Simulation summary

compound, symmetry, case, functional, remark, result, experimental value
C31H16Br2N9, P-1, external pressure of 1.5 GPa, PET-OMAD-S+D3(BJ) (machine-learned potential), doubtful: the cell isn't fully relaxed; without LO-TO splitting, highest-frequency Γ mode without LO–TO splitting 3151 cm⁻¹, -
AlCo7, Fm-3m, +0.75% (001) biaxial strain, MEAM (force field), -, elastic strain energy 0.767 meV/atom; mean in-plane stress σ_∥ (positive = tensile) 1.354 GPa, -
SiF4, C2/c, -, mBEEF, -, calculated band-gap energy 8.71 eV, -
PBr2, P-1, -, GLLB-SC, -, CBM effective mass 1.18 mₑ, -
Zn2Mg2S2TeSe, Pm, constrained to the Mg2Cd2S2TeSe lattice, HSE06, -, calculated band-gap energy 1.87 eV, -
Na2CsCl3, P-3m1, -, AK13, -, orientationally averaged effective hole mass (harmonic average) 2.350 mₑ, -
L10 FePt, -, -, LDA, not the ground state, mean atomic volume 12.9 Å³/atom, volume = 13.80 Å³/atom (diffraction)
Al4Ga2N5As, P3m1, -, PET-OMat-S (machine-learned potential), -, single-crystal elastic constant C44 57.20 GPa; polycrystalline Poisson's ratio ν (Hill average) 0.314; aggregate compressional wave velocity V_P 7.152 km s⁻¹; polycrystalline shear wave velocity 3.723 km s⁻¹; Debye temperature (elastic) 535.1 K, -
CdCs2F4, I4/mmm, -, PBEsol, -, calculated band-gap energy 4.05 eV, -
C12H14MnN4O14, P-1, -, BEEF-vdW, -, mean atomic volume 10.6 Å³/atom, "volume = 9.99 Å³/atom (297 K, diffraction)"
NiPdCo2Ru4, Amm2, -, r2SCAN, -, total magnetic moment per atom 0.73 μB/atom, -
SnCuPtSc, F-43m, -, r2SCAN+D3(BJ)-ATM, -, electronic DOS in a window of about ±0.2 eV centered on the Fermi energy 0.321 states/eV per atom; Fermi velocity averaged over the Fermi surface 5.422 10⁵ m/s, -
Rh4CoBaP2, Immm, -, PBEsol, -, formation energy per atom -0.64 eV/atom, -
ordered Ga0.625Al0.375As, R3m, "R3m-ordered, unlike-pair fraction 25%", MS0, doubtful: it includes the strain energy of another functional's geometry, total energy minus that of the R3m configuration in which 38% of pairs are unlike -0.090 meV/atom, -
GeSb4S7, P-3m1, -, HSE06, -, calculated minimum direct band gap 0.778 eV; orientationally averaged effective hole mass (harmonic average) 0.498 mₑ, -
SiGe, R3m, -, WC, doubtful: it includes the strain energy of another functional's geometry, formation energy per atom 0.02 eV/atom, -